Ge10SiC (Cm); DFT-r2SCAN; cell parameter a 14.39 Å; b-axis length 3.856 Å; cell length c 9.250 Å; density 5.162 g/cm³; average nearest-neighbor distance 2.289 Å; β angle of the conventional unit cell 106.1 degrees
ZnS (P63mc), at 2.5 GPa; DFT-r2SCAN; cell parameter a 3.771 Å; cell length c 49.29 Å; density 4.265 g/cm³; average nearest-neighbor distance 2.309 Å; shortest Zn–neighbor distance in the first coordination shell 2.308 Å; longest Zn–X distance (X = first-shell neighbor) 2.314 Å [measured: ZnS (16-layer polytype, P63mc) at ambient pressure: a = 3.82, c = 50.08 Å (diffraction); ZnS (wurtzite, P63mc) at ambient pressure: density = 4.102 g/cm³]
Heusler FeCo2Ge (Fm-3m); DFT-r2SCAN; cell parameter a 5.702 Å; density 8.825 g/cm³; average nearest-neighbor distance 2.469 Å; shortest Fe–neighbor distance in the first coordination shell 2.469 Å; longest Fe–X distance (X = first-shell neighbor) 2.469 Å [measured: a = 5.738 Å (298 K)]
Zr2Mo2CN3 (Imm2), uniaxial strain ε = +0.5% along [010]; DFT-r2SCAN; cell parameter a 3.017 Å; b-axis length 11.59 Å; cell length c 5.245 Å; density 7.760 g/cm³; average nearest-neighbor distance 2.194 Å; shortest C–neighbor distance in the first coordination shell 2.121 Å
TiSe (titanium monoselenide) (Pnma), biaxially strained by -2.4% in the (001) plane; DFT-r2SCAN; cell parameter a 6.310 Å; b-axis length 3.397 Å; cell length c 6.371 Å; density 6.169 g/cm³; average nearest-neighbor distance 2.518 Å; shortest Ti–neighbor distance in the first coordination shell 2.518 Å [measured: TiSe (Pnma): a = 6.462, b = 3.494, c = 6.222 Å (X-ray diffraction, on the paper's own axes)]
ReSTe (P-6m2); r2SCAN+rVV10; cell parameter a 3.369 Å; cell length c 13.04 Å; density 8.958 g/cm³; average nearest-neighbor distance 2.551 Å
Ba3In2O6 (I4/mmm); DFT-r2SCAN; cell parameter a 4.207 Å; cell length c 21.66 Å; density 6.391 g/cm³; average nearest-neighbor distance 2.255 Å; shortest O–neighbor distance in the first coordination shell 2.085 Å; longest O–X distance (X = first-shell neighbor) 2.141 Å [measured: a = 4.187, c = 21.704 Å (diffraction)]
WMoRu5Ag (Amm2), biaxially strained by +1.6% in the (001) plane; DFT-r2SCAN; cell parameter a 4.453 Å; b-axis length 5.624 Å; cell length c 9.361 Å; density 12.65 g/cm³; average nearest-neighbor distance 2.680 Å; shortest Ru–neighbor distance in the first coordination shell 2.632 Å
Pd3Ni2AgIn2 (R3m); DFT-r2SCAN; cell parameter a 4.421 Å; cell length c 21.68 Å; density 10.51 g/cm³; average nearest-neighbor distance 2.685 Å
WTi2IrO8 (Cmm2), under 10 GPa; DFT-r2SCAN; cell parameter a 6.547 Å; b-axis length 6.575 Å; cell length c 5.820 Å; density 7.951 g/cm³; average nearest-neighbor distance 1.925 Å; shortest Ti–neighbor distance in the first coordination shell 1.873 Å
Y5Ge2O12 (C2/m); DFT-r2SCAN; cell parameter a 12.24 Å; b-axis length 5.732 Å; cell length c 7.203 Å; density 5.376 g/cm³; average nearest-neighbor distance 2.078 Å; β angle of the conventional unit cell 107.1 degrees
Cd2GaBiO6 (R3); DFT-HSE06; cell parameter a 5.504 Å; cell length c 13.95 Å; density 8.159 g/cm³; average nearest-neighbor distance 2.057 Å
TiPtNi2Si4 (Pm); DFT-r2SCAN; cell parameter a 5.423 Å; b-axis length 3.412 Å; cell length c 5.946 Å; density 7.134 g/cm³; average nearest-neighbor distance 2.348 Å; β angle of the conventional unit cell 90.97 degrees
MgHg7S4Se4 (P3m1), biaxially strained by +1.2% in the (11-20) plane; DFT-r2SCAN; cell parameter a 4.287 Å; cell length c 28.25 Å; density 7.007 g/cm³; average nearest-neighbor distance 2.599 Å; shortest Se–neighbor distance in the first coordination shell 2.605 Å; longest Se–X distance (X = first-shell neighbor) 2.705 Å
Ge2Sn2TeSSe2 (Cm), under 1 GPa; r2SCAN+rVV10; cell parameter a 14.21 Å; b-axis length 4.056 Å; cell length c 8.613 Å; density 5.768 g/cm³; average nearest-neighbor distance 2.630 Å; shortest Sn–neighbor distance in the first coordination shell 2.632 Å
RbAg3I6 (Cmmm), at 1.5 GPa; DFT-r2SCAN; cell parameter a 10.40 Å; b-axis length 15.54 Å; cell length c 4.386 Å; density 5.484 g/cm³; average nearest-neighbor distance 2.856 Å; shortest Ag–neighbor distance in the first coordination shell 2.752 Å
Xe (Im-3m); HSE06+D3; cell parameter a 5.268 Å; density 2.982 g/cm³; average nearest-neighbor distance 4.562 Å; minimum distance from Xe to any other atom 4.562 Å [measured: Xe (solid, Fm-3m): density = 3.77 g/cm³ (solidified gas)]
InScGe2O7 (C2/m); DFT-PBEsol; cell parameter a 10.63 Å; b-axis length 8.757 Å; cell length c 6.621 Å; density 4.965 g/cm³; average nearest-neighbor distance 1.818 Å; β angle of the conventional unit cell 115.1 degrees
ordered Ta1.5Nb0.5Mo (I4/mmm), biaxially strained by +0.5% in the (001) plane; DFT-r2SCAN; cell parameter a 4.611 Å; cell length c 19.41 Å; density 13.32 g/cm³; average nearest-neighbor distance 2.805 Å; shortest Nb–neighbor distance in the first coordination shell 2.823 Å; longest Nb–X distance (X = first-shell neighbor) 2.830 Å
CdSn4Se5 (I4/m), biaxially strained by -1.5% in the (001) plane; DFT-PBEsol; cell parameter a 9.155 Å; cell length c 5.936 Å; density 6.555 g/cm³; average nearest-neighbor distance 2.834 Å; shortest Sn–neighbor distance in the first coordination shell 2.879 Å; longest Sn–X distance (X = first-shell neighbor) 3.016 Å
Cr4Al3 (I4/mmm), biaxially strained by -0.8% in the (001) plane; DFT-r2SCAN (remark: doubtful); cell parameter a 2.969 Å; cell length c 21.10 Å; density 5.161 g/cm³; average nearest-neighbor distance 2.532 Å; shortest Al–neighbor distance in the first coordination shell 2.569 Å; longest Al–X distance (X = first-shell neighbor) 3.249 Å
Pt4Pd5 (I4/mmm), under 6 GPa; DFT-r2SCAN; cell parameter a 9.881 Å; cell length c 2.743 Å; density 16.27 g/cm³; average nearest-neighbor distance 2.693 Å; shortest Pd–neighbor distance in the first coordination shell 2.693 Å; longest Pd–X distance (X = first-shell neighbor) 2.743 Å
Pb7STe6 (C2/m), biaxially strained by +1% in the (001) plane; DFT-r2SCAN; cell parameter a 15.30 Å; b-axis length 4.614 Å; cell length c 13.60 Å; density 7.828 g/cm³; average nearest-neighbor distance 3.168 Å; shortest S–neighbor distance in the first coordination shell 3.059 Å
Co3RuAg6Cu6 (Pm), uniaxial strain ε = +1% along [100]; DFT-PBEsol; cell parameter a 4.684 Å; b-axis length 2.646 Å; cell length c 17.47 Å; density 10.06 g/cm³; average nearest-neighbor distance 2.593 Å; shortest Ag–neighbor distance in the first coordination shell 2.646 Å